Simulation summary

Within r2SCAN+rVV10, Bi2MnTe4 (space group R-3m, No. 166) is found to have a bulk elastic modulus of 33 GPa.
In2BiP (space group I-42d, No. 122) was studied in HSE, where its enthalpy of formation equals -0.16 eV per atom.
Within r²SCAN, ZnAlPS (space group Pmm2, No. 25) is found to have a cell volume per atom of 20.0 Å^3/atom.
Within AFQMC on cohesion (with the RPA's size correction), MgGa2GeN4 (space group I-42m, No. 121) is found to have an auxiliary-field QMC cohesive energy E_coh of 4.55 eV per atom and a ratio of the correlation contribution to the total cohesive energy of 45.6 %.
The (111) facet of Sr2PbO4 (space group Pbam, No. 55) was studied in r2SCAN+rVV10, where its surface energy per unit area equals 0.98 J m-2.
BeZnGe2As4 (space group I-4, No. 82) was studied in r²SCAN, where its electronic dielectric permittivity εel (r2SCAN meta-GGA) equals 12.21.
Within r²SCAN, CaN2 (space group I4/mmm) is found to have a cell volume per atom of 12.9 Å^3/atom.
Bi2SnSe4 (space group R-3m, No. 166) was studied in r2SCANh, where its computed VBM–CBM gap equals 1.05 eV.
Within r²SCAN, La3YO6 (space group R-3) is found to have a magnetic moment per atom of 0.00 μB/atom.
ScRu2Si2 (space group I4/mmm, No. 139) was studied in r²SCAN, where its computed VBM–CBM gap equals 0.00 eV.
Within r2SCAN+U, PdCr2O6 (space group Pnnm, No. 58) is found to have an enthalpy of formation of -1.51 eV per atom.
The (210) facet of rock-salt PbS was studied in r²SCAN, where its surface energy per unit area equals 0.28 J m-2.
Within the RPA on the bulk modulus (on r2SCAN's orbitals), A15 Ta3Sn is found to have a bulk modulus in the random-phase approximation of 197 GPa.
The (10-13) facet of C14 TiZn2 was studied in r²SCAN, where its surface energy per unit area equals 1.77 J m-2.
TiVGaC (space group P-3m1) was studied in r²SCAN, where its D_calc equals 5.92 g/cm³, its decomposition energy ΔEd (compound minus competing phases) equals 9 meV per atom, its cohesive energy (E_coh) equals 5.66 eV per atom and its total DOS at the Fermi energy equals 0.34 per eV per atom.
Within r2SCAN+U, Mn2FeTaO6 (space group R3, No. 146) is found to have a magnetic moment per atom of 0.00 μB/atom.
Within r2SCAN+rVV10, the (010) facet of Ba4Ti3O10 (space group Fmm2, No. 42) is found to have an ionization potential of 3.34 eV.
Zr2Fe3Ge (space group P63/mmc) was studied in r²SCAN, where its shear modulus G equals 91 GPa and its Young's modulus equals 222 GPa.
Mg3ZnS4 (space group Pmn21, No. 31) was studied in the RPA on formation and cohesion (on r2SCAN's orbitals), where its RPA formation energy equals -1.541 eV per atom and its E_coh (RPA) equals 3.56 eV per atom.
defect chalcopyrite CdGa2S4 (space group I-4) was studied in r²SCAN, where its cell volume per atom equals 22.8 Å^3/atom. As measured, it has a volume of 22.37 Å³/atom (diffraction).
Ta4N5 (space group I4/m, No. 87) was studied in r²SCAN, where its computed VBM–CBM gap equals 0.00 eV.
Within GGA-PBEsol, the (011) facet of HfZrC (space group Imma, No. 74) is found to have a surface energy per unit area of 2.44 J m-2.
double perovskite Ba2CaTeO6 was studied in the RPA on formation and cohesion (on r2SCAN's orbitals), where its E_coh (RPA) equals 4.89 eV per atom and its RPA formation energy equals -2.68 eV per atom.
Ga2SnTe (space group I-42d, No. 122) was studied in r2SCAN+rVV10, where its magnetic moment per atom equals 0.00 μB/atom.
Within HSE, m-LiMnO2 is found to have a magnetic moment per atom of 0.00 μB/atom.
Within the RPA on formation and cohesion (on r2SCAN's orbitals), Ta2Si (space group I4/mcm, No. 140) is found to have an E_coh (RPA) of 7.42 eV per atom and a RPA formation energy of -0.549 eV per atom. Experiment gives Ta2Si (I4/mcm) a formation enthalpy of -125.6 kJ/mol (298 K).
Within r2SCAN+U, Ca3V2Si4O14 (space group C2/c, No. 15) is found to have a bulk elastic modulus of 107 GPa.
Within r²SCAN, Ca2ScTaO6 (space group P21/c, No. 14) is found to have a magnetic moment per atom of 0.00 μB/atom.
Within r²SCAN, Fe2Pt (space group I4/mmm, No. 139) is found to have a cell volume per atom of 13.4 Å^3/atom.
ScMn6Sn6 (space group P6/mmm, No. 191) was studied in r²SCAN, where its cell volume per atom equals 18.7 Å^3/atom.
The (031) facet of Ni7Ge4 (space group Imm2, No. 44) (no spin) was studied in r²SCAN, where its surface energy per unit area equals 1.53 J m-2.
Fe13Si2 (space group P-1, No. 2) was studied in r²SCAN, where its shear modulus G equals 75 GPa and its Young's modulus equals 195 GPa.